Computed values

1. gamma-Si3N4 (space group Fd-3m), +2% biaxial strain in the (111) plane: r2SCAN (remark: without LO-TO splitting) highest optical phonon frequency at Γ 937 cm-1; vs experimental value: unstrained Si3N4 (P63/m): highest zone-centre phonon 1047 cm⁻¹ (Raman)
2. SrLaAgAl (space group F-43m): PBEsol lowest optical phonon frequency at Γ (imaginary shown as negative) 68.43 cm-1
3. BaAu$_2$AgZn$_2$ (space group P-3m1): PBEsol density of states within about 0.2 eV of the Fermi energy 0.289 states/eV per atom, G$_{VRH}$ 27.06 GPa, VRH-averaged elastic modulus E 71.88 GPa, elastic stiffness coefficient c$_{11}$ 125.4 GPa, elastic stiffness coefficient c$_{12}$ 71.29 GPa, elastic stiffness coefficient c$_{13}$ 42.04 GPa
4. Mg$_2$Cd$_3$S$_3$Se$_2$ (space group R3m), +3% biaxial strain in the (0001) plane, other dimensions held: PBEsol (remark: without LO-TO splitting) highest optical phonon frequency at Γ 334 cm-1
5. W$_2$IrPt (space group Pmmm): r2SCAN intrinsic resistivity at 300 K 20 uOhm cm
6. In2Sb2SeSTe4 (space group Cm): r2SCAN+D3(BJ) (remark: doubtful: the gap is so narrow that the bands may be inverted) harmonic mean of the directional hole effective masses 0.550 m₀
7. La2AgAu (space group Amm2): PET-MAD-S 1.6 (machine-learned potential) lowest optical phonon frequency at Γ (imaginary shown as negative) 63.98 cm-1
8. AlNbO4 (space group Cmmm): AM05 harmonic mean of the directional hole effective masses 1.652 m₀
9. CoMn (space group Pm-3m): PBEsol ΔE$_f$ 0.0 eV atom⁻¹
10. Hf3ZnAl2 (space group P4/mmm): PBEsol average volume per atom 18 Å³/atom
11. LuInW2O8 (space group P-3m1): HSE06 average volume per atom 20 Å³/atom
12. NaLiAu$_2$F$_8$ (space group C2/m), +2.4% biaxial strain in the (001) plane: PBE0 computed min. direct gap 5.377 eV, strain energy 3.157 meV per atom, half-trace of the in-plane stress tensor (compression negative) 1.345 GPa